Calculated properties

In the lab, NiFe2Si (inverse Heusler, Hg2CuTi type, F-43m) at ambient pressure shows a saturation moment per atom of 1.025 μB (SQUID magnetometry). We ran PBE on inverse Heusler NiFe$_2$Si (at 15 GPa) and found that its net magnetization is 1.1 μB/atom.

We ran PBEsol on cubic spinel Ge$_3$N$_4$ and found that its softest optical mode frequency at q = 0 (negative if unstable) is 149.0 1/cm.

As measured, CaCsCl3 (Pm-3m) has a = 5.399 Å (cubic perovskite, 260 K, neutron powder diffraction) and a density of 2.9 g/cm³. When perovskite CaCsCl$_3$ is calculated with PBE, the lattice constant a is 5.465 Å, the crystallographic density D$_x$ is 2.842 g cm⁻³, the mean nearest-neighbor separation is 2.959 Å, the minimum first-shell distance around Ca is 2.732 Å and the maximum first-shell Ca–neighbour separation r$_{max}$ is 2.732 Å.

We ran PBEsol on Cd$_6$HfCa (P4/mmm) (+1.6% uniaxial strain along [100], other dimensions held) and found that its mean nearest-neighbor separation is 3.034 Å, its minimum first-shell distance around Ca is 3.101 Å and its maximum first-shell Ca–neighbour separation r$_{max}$ is 3.231 Å.

In the lab, Li2O (Fm-3m) shows a band gap of 8.0 eV. When Li2O (Pn-3m) is calculated with PBEsol+U, the theoretical energy gap is 2.6 eV.

Experimentally, CuAl2 (θ, I4/mcm) has a formation enthalpy of -40.2 kJ/mol. When fluorite-type CuAl$_2$ (Fm$\bar{3}$m) is calculated with LDA, the enthalpy of formation is -0.2 eV per atom.

When Ruddlesden–Popper Mn$_2$Ca$_3$O$_7$ (Cmc2$_1$) (+3% uniaxial strain along [001], other dimensions held) is calculated with PBEsol, the net magnetization is 0.5 μB/atom.

In the lab, Ba0.5Sr0.5TiO3 (alloy, Pm-3m) shows an electronic permittivity of 5.37 (298 K, square of refractive index, film deposited at 0% OMR, refractive index squared) and a refractive index of 2.45 (film, at 470 nm, 298 K). We ran PBEsol on BaSrTi2O6 (P4mm) and found that its softest optical mode frequency at q = 0 (negative if unstable) is -81.25 1/cm, its mean high-frequency relative permittivity is 6.270, its zero-frequency electronic refractive index (directional average) is 2.504 and its refractive index difference n$_e$ − n$_o$ is -0.090.

When TiCu$_4$S$_4$ (I$\bar{4}$2m) is calculated with PBE, the direction-averaged hole mass m$_h$ (harmonic mean) is 1.437 mₑ.

When CdSnO2 (P4/nmm) (at 2 GPa) is calculated with GLLB-SC, the theoretical energy gap is 1.7 eV.

When HfZrO4 (P-4m2) (+1.6% uniaxial strain along [110], other dimensions held) is calculated with r²SCAN, the electron effective mass is 0.90 mₑ.

When Ta$_4$HfC$_5$ (R$\bar{3}$m) (+1% biaxial strain in the (0001) plane) is calculated with LDA, the theoretical energy gap is 0.0 eV.